Task: estimate the LDA result for IrMn [P4/mmm] (-2.4% biaxial strain in the (001) plane).
Answer: magnetic moment per atom 0.00 μ_B/atom

Q: What does PBE give for CuZnO2 [Cm] (remark: doubtful)?
A: The magnetic moment per atom is 0.14 μ_B/atom.

Task: estimate the HSE06 result for SrCu2B2O6 [I4/mcm, no. 140] (remark: not the ground state; doubtful).
Answer: magnetic moment per atom 0.18 μ_B/atom

Task: estimate the LDA result for VNbC2 [P-6m2] (at 15 GPa).
Answer: magnetic moment per atom 0.00 μ_B/atom

Task: estimate the PBEsol result for MnAg2Sn [Fm-3m].
Answer: magnetic moment per atom 1.03 μ_B/atom

Q: What does vdW-DF give for V2PBr [Amm2, no. 38] (2.5 GPa)?
A: The magnetic moment per atom is 0.17 μ_B/atom.

Q: What does r²SCAN+rVV10 give for monoclinic MnSb2S4 ((001) plane strained biaxially by +0.75%)?
A: The magnetic moment per atom is 0.71 μ_B/atom.

Q: What does PBEsol give for Co3Ni3Cu2 [Pmm2, no. 25] (+2% (100) biaxial strain, out-of-plane dimension fixed)?
A: The magnetic moment per atom is 0.83 μ_B/atom.

In the lab, Fe3O4 (Fd-3m) shows a saturation moment per atom of 0.586 μB (approximate).
Q: What does WC give for triiron tetraoxide [F-43m, no. 216]?
A: The magnetic moment per atom is 1.26 μ_B/atom.

Experiment gives FeAu3 (alloy, Fm-3m) a saturation moment per atom of 0.725 μB.
Task: estimate the PBEsol result for L12 FeAu3 (remark: not the ground state).
Answer: magnetic moment per atom 0.76 μ_B/atom

Q: What does PBE+U give for Fe4SbB3O10 [Cm]?
A: The magnetic moment per atom is 0.00 μ_B/atom.

Task: estimate the PBE+D3(BJ) result for VSnSe4 [P-3m1, no. 164] (+1.2% [1-100]/[0001] shear strain).
Answer: magnetic moment per atom 0.18 μ_B/atom

Task: estimate the r2SCAN result for NaFeTi2O6 [P4mm, no. 99].
Answer: magnetic moment per atom 0.00 μ_B/atom

Q: What does PBE give for FePtPdNi [Pmmm] (+2% uniaxial strain along [001], other dimensions held)?
A: The magnetic moment per atom is 1.19 μ_B/atom.

Q: What does PBE+D3(BJ) give for Cr4SeTe3 [P4mm, no. 99]?
A: The magnetic moment per atom is 0.17 μ_B/atom.

Q: What does WC give for Mn3Cu3HgAl5 [P4mm, no. 99]?
A: The magnetic moment per atom is 0.54 μ_B/atom.

Task: estimate the LDA result for triclinic Mn4Al11.
Answer: magnetic moment per atom 0.07 μ_B/atom

Task: estimate the WC result for FePtGe2 [P21] (+1.2% biaxial strain in the (001) plane).
Answer: magnetic moment per atom 0.00 μ_B/atom

Q: What does revTPSS give for CoTi [Pm-3m, no. 221]?
A: The magnetic moment per atom is 0.45 μ_B/atom.

Task: estimate the AM05 result for LiNiP2O7 [C2].
Answer: magnetic moment per atom 0.09 μ_B/atom

Q: What does PBE+D3(BJ) give for Co5SbO12 [C2/m] (+2.25% shear strain between [010] and [001])?
A: The magnetic moment per atom is 0.22 μ_B/atom.

Q: What does PW91 give for dimanganese phosphide [P-62m, no. 189]?
A: The magnetic moment per atom is 1.20 μ_B/atom.

Q: What does WC give for CoPtCu2 [P2/m, no. 10]?
A: The magnetic moment per atom is 0.46 μ_B/atom.

Task: estimate the PBE+U result for Gd3Al2Sb3P6 [I-43m, no. 217].
Answer: magnetic moment per atom 1.62 μ_B/atom